DFT results

Task: estimate the PBEsol result for KGaTe2 (space group I-42d).
Answer: calculated direct band gap 1.308 eV

Task: estimate the vdW-DF-cx result for CsRb2Ag3As2 (space group R-3m) ((0001)-plane biaxial strain: -1.5%).
Answer: calculated direct band gap 1.400 eV

Q: What does evGW0@r²SCAN give for Li2SnF6 (space group P321)?
A: The calculated direct band gap is 10.73 eV.

Q: What does r2SCAN give for InBPSb (space group P3m1)?
A: The calculated direct band gap is 0.684 eV.

Task: estimate the HISS+SOC result for C24H15NF6O8S8 (space group P-1).
Answer: calculated direct band gap 0.774 eV

Q: What does DD-PBE0 give for SiC2N4 (space group Pn-3m) (remark: doubtful: the step to a band edge, which was taken from another method's bands, may not hold here)?
A: The calculated direct band gap is 7.209 eV.

Task: estimate the evGW0@r²SCAN result for Cd3Mg3TeS3Se2 (space group Cm).
Answer: calculated direct band gap 2.675 eV

Q: What does TASK give for BiNbO4 (space group Cmc21) ((001) biaxial strain, ε_∥ = +1.5%, ε_⊥ = 0)?
A: The calculated direct band gap is 3.639 eV.
As measured, unstrained BiNbO4 (P-1) has a band gap of 3.36 eV (powder, diffuse reflectance).